Simulation summary

Formula  Symmetry  Case  Functional  Remark  Result  experiment
β-NbNO  -  +1% biaxial strain in the (010) plane  r2SCAN  without LO-TO splitting  highest-frequency Γ mode without LO–TO splitting 805 cm^-1  -
SnMgP₂O₈  #12  -  r2SCAN  without LO-TO splitting  highest-frequency Γ mode without LO–TO splitting 1245 cm^-1  -
HgPb₂SeS₂  #15  -  PBEsol  -  volume 25.3 A^3/atom  -
BaIr2As2  I4/mmm  -  HSE06  -  bulk modulus 96 GPa  -
Zn₂Cd₂SeTe₃  #156  -  Stillinger-Weber (force field)  -  volume 29.4 A^3/atom  -
HgSb2S2Cl2  C2/m  -  PET-OMat-S (machine-learned potential)  doubtful: it relaxed to a cell whose proportions differ from the given one's by over 8%  modulus of rigidity (Hill average) 3.03 GPa; Hill-averaged Young's modulus 7.93 GPa; ν_H 0.311; longitudinal wave velocity of the polycrystalline aggregate 1.577 km/s; shear sound speed (polycrystalline) 0.826 km/s; elastic-constant Debye temperature T_D 87.58 K  -
Ga₂Pd₂ScLa  #164  -  PBEsol  -  volume 19.4 A^3/atom  -
W3Mo5  P4/mmm  -  HSE06  -  heat of formation 0.00 eV per atom  -
Mo3W3Pt2  C2  -  PBEsol  -  longitudinal wave velocity of the polycrystalline aggregate 5.175 km/s; shear sound speed (polycrystalline) 2.596 km/s; elastic-constant Debye temperature T_D 348.4 K  -
GaCu₄Y  #65  -  PBEsol  -  bulk modulus 124 GPa  -
Ga  P-1  -  HSE06  -  volume 18.5 A^3/atom  Ga (Cmcm): volume 18.68 Å³/atom (257 K, diffraction)
AlAcSrO₄  #107  -  PBEsol  -  electron effective mass 0.53 mₑ  -
CdPb₃S₂Se₂  #166  -  MACE-MPA-0 (machine-learned potential)  -  bulk modulus 51 GPa  -
Ag₃Te₂  #164  -  PBEsol  -  calculated E_gap 0.00 eV  -
In₂CuSbSe₂  #119  -  r2SCAN  without LO-TO splitting  highest-frequency Γ mode without LO–TO splitting 202 cm^-1  -
TiGeSi  #123  on the lattice of WGeSi  r2SCAN  -  c-axis resistivity–mean free path product 10.77 10⁻¹⁶ Ω m²  -
BiMgBaF  #129  -2% biaxial strain in the (001) plane  PBEsol  -  calculated minimum direct energy gap 0.978 eV  unstrained BiMgBaF (LaOAgS-type (1111) tetragonal, P4/nmm): band gap 0.9 eV (powder, diffuse reflectance)
PbCdSnS3  P3m1  +0.75% biaxial strain in the (0001) plane  HISS  without LO-TO splitting  highest-frequency Γ mode without LO–TO splitting 257 cm^-1  -
Ni₂CuPt₃Nb₆  #12  at 10 GPa  rev-vdW-DF2  -  DOS near E_F (about ±0.4 eV) 0.649 states/eV per atom  -
CuLuO₂  #194  -1% biaxial strain in the (10-10) plane  r2SCAN  without LO-TO splitting  highest-frequency Γ mode without LO–TO splitting 763 cm^-1  -
SnCu₂Sr  #166  -  r2SCAN  -  resistivity ρ at 300 K 19.5 μΩ-cm  -
RbK2LaBr6  R3  -0.5% biaxial strain in the (0001) plane  HSE06  -  calculated E_gap 5.78 eV  -
RhPd₃  #221  -  vdW-DF2  -  lowest optical-branch frequency at the BZ center (negative for an imaginary mode) 127.8 cm^-1  -
SbP₃  #146  -  r2SCAN+D4  -  maximum zone-centre phonon frequency ω_max of the modelled cell 409.6 cm^-1  -
Sc₂Sr₂O₅  #123  -  r2SCAN  -  mass density 4.415 g/cc; average nearest-neighbor distance 2.178 angstrom; length of lattice vector a 4.071 angstrom; unit-cell edge length c 7.832 angstrom; avg. 1NN shell distance (Sr site) 2.843 angstrom  -
Al₃AgTi₂  #65  -0.75% biaxial strain in the (010) plane  r2SCAN  without LO-TO splitting  highest-frequency Γ mode without LO–TO splitting 352 cm^-1  -
Zr₃Te₄Se₂  #8  -  r2SCAN  -  DOS near E_F (about ±0.4 eV) 0.213 states/eV per atom  -
Al₂PtRu₃Ti₂  #119  -  r2SCAN  -  volume 14.0 A^3/atom  -
Pd2GeSi  Fm-3m  -  LDA  -  heat of formation -0.29 eV per atom  -
Ag2Cu3Al2  C2/m  -1% uniaxial strain along [001]  PET-MAD-S 1.6 (machine-learned potential)  -  strain energy 0.246 meV/atom; uniaxial normal stress (compression negative) -0.547 GPa  -
NiAs-type MgS  -  -  HSE06  -  calculated minimum direct energy gap 4.645 eV  -
LaSF  #187  -  PET-MAD-S 1.6 (machine-learned potential)  -  heat of formation -3.44 eV per atom  -